DFT results

r2SCAN run on SrAlSiH (P3m1, No. 156) finished: calculated band gap E_g = 0.77 eV [experimental value: band gap 0.63 eV (powder, optical absorption)]